DFT results

Q: What does DFT-PBEsol give for Cs3BrI2 in P-3m1?
A: The average volume per atom is 52.6 Å³ per atom.

Q: What does rVV10 give for germanium arsenide in C2/m?
A: The average volume per atom is 25.3 Å³ per atom.

Task: estimate the DFT-PBEsol result for TaP in I41md.
Answer: average volume per atom 15.4 Å³ per atom

Q: What does PET-OMAD-S (machine-learned potential) give for V5Mo2 in I4/mmm (at 10 GPa)?
A: The average volume per atom is 12.9 Å³ per atom.

Q: What does r2SCAN+rVV10 give for Sr₂SBr₂ in R3̄m?
A: The average volume per atom is 32.5 Å³ per atom.

Task: estimate the DFT-r2SCAN result for Pd5Al7 in I4mm.
Answer: average volume per atom 16.6 Å³ per atom

Q: What does MS1 give for CuF3 in P6322?
A: The average volume per atom is 11.0 Å³ per atom.

Q: What does DFT-PBEsol give for Al₂GaZr in I4/mmm?
A: The average volume per atom is 17.2 Å³ per atom.

Q: What does DFT-HSE06 give for RuMo in Pmma?
A: The average volume per atom is 14.3 Å³ per atom.

Q: What does HISS give for Sr3SSe2 in P-3m1 (+0.5% uniaxial strain along [1-100])?
A: The average volume per atom is 29.6 Å³ per atom.

Q: What does SevenNet-0 (machine-learned potential) give for tetragonal barium molybdate (ε_[100] = +2.4%, uniaxial)?
A: The average volume per atom is 17.6 Å³ per atom.
In experiments on unstrained BaMoO4 (I41/a), the volume is 16.67 Å³/atom (298 K, diffraction).

Q: What does r2SCAN+SOC give for Mg4RhCu in P4/mmm?
A: The average volume per atom is 17.1 Å³ per atom.

Task: estimate the DFT-PBEsol result for magnesium cyanamide in R3̄m ((0001)-plane biaxial strain: +2%).
Answer: average volume per atom 11.2 Å³ per atom

Q: What does PET-MAD-S 1.6 (machine-learned potential) give for TlAgSe₂ in C2/m?
A: The average volume per atom is 23.4 Å³ per atom.
Experiment gives TlAgSe2 (P-31m) a volume of 28.01 Å³/atom (diffraction).

Q: What does DFT-PBEsol give for TiHfSi₂S₈ in I4̄m2?
A: The average volume per atom is 19.7 Å³ per atom.

Q: What does DFT-r2SCAN give for orthorhombic CsPbBr3 in Pnma (-0.8% uniaxial strain along [010])?
A: The average volume per atom is 38.4 Å³ per atom.
Experiment gives unstrained CsPbBr3 (Pnma) a volume of 39.66 Å³/atom (293 K, diffraction).

Task: estimate the DFT-PBEsol result for Cd₈S₆SeTe in R3m (ε_[0001] = -1%, uniaxial).
Answer: average volume per atom 26.1 Å³ per atom

Task: estimate the HISS result for Y2AgAuTe in P-6m2 (at 6 GPa).
Answer: average volume per atom 24.7 Å³ per atom

Task: estimate the DFT (LDA) result for zinc-blende ZnS in F-43m (+3% uniaxial strain along [110]).
Answer: average volume per atom 18.7 Å³ per atom
Experiment gives unstrained ZnS (F-43m) a volume of 19.78 Å³/atom (diffraction).

Q: What does GFN1-xTB (tight binding) give for boron nitride in P6̄m2 (ε_[0001] = +1.5%, uniaxial)?
A: The average volume per atom is 9.4 Å³ per atom.
Measurements on unstrained BN (F-43m) find a volume of 5.91 Å³/atom (diffraction).

Q: What does DFT-r2SCAN give for K2NiF4-type rubidium tetrafluorozincate?
A: The average volume per atom is 16.7 Å³ per atom.

Task: estimate the r2SCAN+SOC result for Al₅RhIr₄ in P4/m.
Answer: average volume per atom 13.4 Å³ per atom

Task: estimate the optB88-vdW result for TiWS₂Se₂ in P6̄m2.
Answer: average volume per atom 20.3 Å³ per atom

Task: estimate the DFT-HSE06 result for AlNi₄Lu in F4̄3m.
Answer: average volume per atom 13.2 Å³ per atom

Q: What does DFT-HSE06 give for gallium arsenide (ε_[111] = +1.2%, uniaxial)?
A: The average volume per atom is 23.0 Å³ per atom.
Experimentally, unstrained GaAs (F-43m) has a volume of 22.59 Å³/atom (diffraction).

Q: What does DFT-HSE06 give for Hf₃MgN₄ in Pm3̄m?
A: The average volume per atom is 11.3 Å³ per atom.

Q: What does CHGNet 0.3.0 (machine-learned potential) give for Ga₃InPAs₃ in R3m?
A: The average volume per atom is 24.1 Å³ per atom.

Task: estimate the DFT (LDA) result for β-silicon nitride in P6₃/m (ε_[112̄0] = -0.75%, uniaxial).
Answer: average volume per atom 10.2 Å³ per atom
In the lab, unstrained Si3N4 (P63/m) shows a volume of 10.39 Å³/atom (150 K, diffraction).

Q: What does DFT-PBEsol give for Hg₂SeTe in I4̄2d (remark: doubtful: two programs disagree under PBEsol)?
A: The average volume per atom is 31.6 Å³ per atom.

Q: What does DFT-PBEsol give for Al₄Pt₂RhRu in P4mm?
A: The average volume per atom is 13.7 Å³ per atom.

Task: estimate the DFT-PBEsol result for wurtzite zinc selenide.
Answer: average volume per atom 22.4 Å³ per atom
As measured, it has a volume of 22.39 Å³/atom (diffraction).

Q: What does PET-OMAD-S (machine-learned potential) give for AuIr₂ in I4/mmm?
A: The average volume per atom is 15.1 Å³ per atom.